DFT results

Sr3CrN3 [P63/m, No. 176] was studied in r2SCAN, where its volume equals 19.5 Å³/atom.
HgMn4Te4 [I4/mmm, No. 139] was studied in r2SCAN, where its volume equals 31.2 Å³/atom.
Within r2SCAN, TiFe6Ge6 [P6/mmm] is found to have a volume of 13.6 Å³/atom. In experiments on TiFe6Ge6 (P6/mmm), the volume is 13.37 Å³/atom (diffraction).
BaHgF4 [I41/amd, No. 141] was studied in r2SCAN+rVV10, where its volume equals 16.6 Å³/atom.
Rb2NaAlAs2 [Ibam, No. 72] was studied in PBE, where its volume equals 30.0 Å³/atom.
Within r2SCAN, VCuZn2Ga2 [P4/mmm, No. 123] is found to have a volume of 13.7 Å³/atom.
Within r2SCAN, HfCuSn [P63mc] is found to have a volume of 18.4 Å³/atom.
Na2Ge3P3 [C2/m, No. 12] was studied in r2SCAN, where its volume equals 22.6 Å³/atom.
Ca3La3Sb4 [I4mm, No. 107] was studied in r2SCAN, where its volume equals 33.4 Å³/atom.
K4Mn3O4(OH)2 [C2, No. 5] was studied in r2SCAN, where its volume equals 15.6 Å³/atom.
Within r2SCAN, Lu2HfH2O4 [P-3m1, No. 164] is found to have a volume of 11.4 Å³/atom.
CoBe2 [Cmcm, No. 63] was studied in r2SCAN, where its volume equals 8.3 Å³/atom.
Within PBE, Li3AsO4 [I-42m, No. 121] is found to have a volume of 10.8 Å³/atom.
Lu2ZrO5 [C2/m, No. 12] was studied in r2SCAN, where its volume equals 13.0 Å³/atom.
wurtzite AlN [P63mc] was studied in HSE06, where its volume equals 10.4 Å³/atom. When it is measured, the volume is 10.43 Å³/atom (diffraction).
CsCl-type KF was studied in r2SCAN, where its volume equals 16.2 Å³/atom. As measured, KF (Fm-3m) has a volume of 19.11 Å³/atom (diffraction).
Li5LuS4 [P-42m, No. 111] was studied in r2SCAN, where its volume equals 19.1 Å³/atom.
Within r2SCAN+rVV10, Cs2Ra2SbBr3 [R-3m, No. 166] is found to have a volume of 46.2 Å³/atom.
La2SbI2 [P-3m1, No. 164] was studied in r2SCAN+D4, where its volume equals 40.0 Å³/atom.
ilmenite-type MnTiO3 was studied in HSE06, where its volume equals 10.8 Å³/atom. Measurements on it find a volume of 10.89 Å³/atom (diffraction).
pavonite (AgBi3S5) was studied in LDA, where its volume equals 23.2 Å³/atom. Experimentally, AgBi3S5 (C2/m) has a volume of 24.46 Å³/atom (diffraction).
LiZrSe2 [P-3m1, No. 164] was studied in r2SCAN, where its volume equals 20.2 Å³/atom.
RuBe2 [P63/mmc] was studied in r2SCAN, where its volume equals 9.5 Å³/atom.
Within PBE, AgHgSI [Pmma, No. 51] is found to have a volume of 30.8 Å³/atom. Measurements on it find a volume of 29.06 Å³/atom (diffraction).